First-principles data

| Compound | Space group | Case | Functional | Remark | Result | experimental value |
|---|---|---|---|---|---|---|
| trigonal C3Ge2Mo | P3m1 | - | OFR2 | - | V/N 12.3 Å³/atom | - |
| LaSnN | P4/nmm | - | MS2 | - | formation energy from the elements -0.74 eV per atom | - |
| tetragonal sodium metagallate | I-42d | (100)-plane biaxial strain: -1% | DFT (PBEsol) | without LO-TO splitting | highest Γ-point phonon frequency 715 cm⁻¹ | - |
| Nb2GaC MAX phase | P63/mmc | +2.4% biaxial strain in the (11-20) plane | DFT (PBEsol) | - | softest optical mode frequency at q = 0 (negative if unstable) 75.62 cm⁻¹ | - |
| monoclinic indium orthotantalate | C2/m | uniaxially strained by -0.75% along [010] | DFT (PBEsol) | - | softest optical mode frequency at q = 0 (negative if unstable) 70.62 cm⁻¹; average high-frequency dielectric constant 4.275; directionally averaged long-wavelength refractive index 2.068 | - |
| hexagonal CaS2Y | P6_3/mmc | - | DFT (r2SCAN) | - | electronic DOS in a window of about ±0.2 eV centered on the Fermi energy 0.343 states/eV per atom | - |
| monoclinic In2Na2S3Se | C2 | - | rev-vdW-DF2 | doubtful: it includes the strain energy of another functional's geometry | formation energy from the elements -0.90 eV per atom | - |
| SrTa2S5O | Cm | +1% uniaxial strain along [001] | SevenNet-l3i5 (machine-learned potential) | - | V/N 22.8 Å³/atom | - |
| orthorhombic F3KLi2 | Immm | (010)-plane biaxial strain: -1.6% | hybrid DFT (HSE06) | - | V/N 11.4 Å³/atom | - |
| trigonal AlGa5In2P8 | P3m1 | - | MS0 | - | V/N 21.8 Å³/atom | - |
| hexagonal ordered Ge0.25Si0.75 | P-6m2 | - | DFT (r2SCAN) | without LO-TO splitting | highest Γ-point phonon frequency 501 cm⁻¹ | Ge0.25Si0.75 (diamond-type random alloy, Fd-3m): highest zone-centre phonon = 502 cm⁻¹ (film, 300 K, Raman scattering) |
| orthorhombic Al2In2NP3 | Amm2 | (001)-plane biaxial strain: -1.5% | HISS | - | computed E_g 0.42 eV | - |